Simulation summary

Compound; Symmetry; Case; Theory; Result; measured
Ni2(PO4)F; P-1; -; r2SCAN+U; magnetic moment 0.00 μB per atom; -
NASICON-type Na4Zr2Si3O12; -; -; DFT-r2SCAN; ΔHf -2.98 eV/atom; formation enthalpy -1519.3 kcal/mol (298 K)
SrAu2GeSe4; I222, no. 23; -; r2SCAN+rVV10; bulk modulus K 33 GPa; -
K2CrCl4; Cmce, no. 64; -; r2SCAN+rVV10; mean atomic volume 26.6 Å^3/atom; -
LiPt2Al4; P4/mmm, no. 123; -; DFT-PBE; mean atomic volume 15.6 Å^3/atom; -
K2Y3Te4; P-3m1, no. 164; -; r2SCAN+rVV10; ΔHf -1.41 eV/atom; -
K2MoO4; I-42d, no. 122; -; DFT-r2SCAN; theoretical Eg^dir 5.13 eV; -
TiTaMoO6; P-31m, no. 162; -; r2SCAN+U; ΔHf -2.82 eV/atom; -
AgTaO3; R-3c, no. 167; -; DFT-r2SCAN; mean atomic volume 12.1 Å^3/atom; AgTaO3 (R3c): volume 12.10 Å³/atom (diffraction)
MgMnS2; Imm2; -; r2SCAN+rVV10; "largest local moment 4.29 μ_B; Js 0.00 T; magnetic energy difference ΔE = E_other − EFM (lowest-energy other order) -120 meV per magnetic atom"; -
CrOF; Pmmn, no. 59; -; r2SCAN+rVV10; "crystallographic density Dx 4.51 g/cm^3; E_coh 5.22 eV/atom"; -
Tl2MnSe2; C2/m, no. 12; -; DFT-HSE06; theoretical VBM–CBM gap 1.49 eV; -
Ta2Ni9Zn; I4/mmm, no. 139; -; DFT-PBEsol; mean atomic volume 11.6 Å^3/atom; -
LaEuON; P4/mmm, no. 123; -; DFT-r2SCAN; "rigidity modulus 71 GPa; Young's modulus 177 GPa"; -
RhVO4; Cmm2, no. 35; -; DFT-r2SCAN; mean atomic volume 10.2 Å^3/atom; -
KMoF4; P4/mbm, no. 127; -; DFT-r2SCAN; theoretical VBM–CBM gap 2.20 eV; -
Mn2O3; R-3, no. 148; transition: Néel; r2SCAN+U fit to orders; "Néel temperature in the mean-field approximation from a fit to the energies of magnetic configurations 208 K; θCW (fit to energies of magnetic configurations) -68 K; spin-wave bandwidth (total-energy mapping method) 41 meV; magnon velocity from energy mapping 6.3 km/s"; Mn2O3 (phase not stated): Curie-Weiss temperature -176 K
NiCo3O4; Pmn21, no. 31; -; r2SCAN+U; magnetic moment 0.12 μB per atom; -
CuMnF4; I4/mcm, no. 140; -; DFT-PBE; ΔHf -1.90 eV/atom; -
Pd6Cu2B; P-3m1, no. 164; -; DFT-r2SCAN; magnetic moment 0.00 μB per atom; -
K2PH2; Imm2, no. 44; -; DFT-r2SCAN; "crystallographic density Dx 1.54 g/cm^3; E_coh 2.29 eV/atom"; -
RbAuF6; P42/mcm; -; DFT-r2SCAN; "crystallographic density Dx 4.51 g/cm^3; E_coh 2.86 eV/atom"; -
YPd3Be; Pm-3m, no. 221; -; DFT-r2SCAN; ΔHf -0.68 eV/atom; -
YbCr(BO3)2; R-3; -; r2SCAN+U; "crystallographic density Dx 5.70 g/cm^3; energy above the convex hull of competing phases 15 meV atom⁻¹"; -